Simulation summary

In the lab, ZnSe (F-43m) shows a band gap of 2.7 eV (zincblende, 298 K). zinc-blende ZnSe [F-43m] was studied in PBEsol0, where its computed VBM–CBM gap equals 2.5 eV.
As measured, FeO (Fm-3m) has a volume of 10.12 Å³/atom (298 K, diffraction). Within r²SCAN, wüstite (FeO) is found to have a cell volume per atom of 10 Å³ per atom.
Within GGA-PBE, a two-dimensional crystal of ordered GaTe₀.₂₅Se₀.₂₅S₀.₅ (remark: doubtful) is found to have an ionization potential of 5.4 eV.
Experimentally, MgTiO3 (R-3) at ambient pressure has a volume of 10.25 Å³/atom (diffraction). Within GGA-PBEsol, MgTiO₃ [R3̄c, No. 167] (at 6 GPa) is found to have a cell volume per atom of 10 Å³ per atom.
BeZnSeTe [P3m1, No. 156] (+1.5% equibiaxial strain in (0001)) was studied in GLLB-SC, where its harmonic mean of the directional hole effective masses equals 0.328 m_e.
Within PET-OMAD-S (machine-learned potential), α-Ge₃N₄ (+2% equibiaxial strain in (101̄0)) is found to have a total energy per atom referenced to zero strain of 9.841 meV atom⁻¹ and a ⟨σ∥⟩ (tension positive) of 6.296 GPa.
Within GGA-PBEsol, ScAlO3 perovskite [Pnma] (+1.5% biaxial strain in the (010) plane, other dimensions held) is found to have a mean nearest-neighbour distance of 1.944 angstrom, a shortest O–X distance (X in the first shell) of 1.906 angstrom and a longest center-to-vertex distance in the O coordination polyhedron of 2.342 angstrom.
GaAl₂N₃ [P3m1, No. 156] was studied in GGA-PBEsol, where its me* equals 0.27 m_e.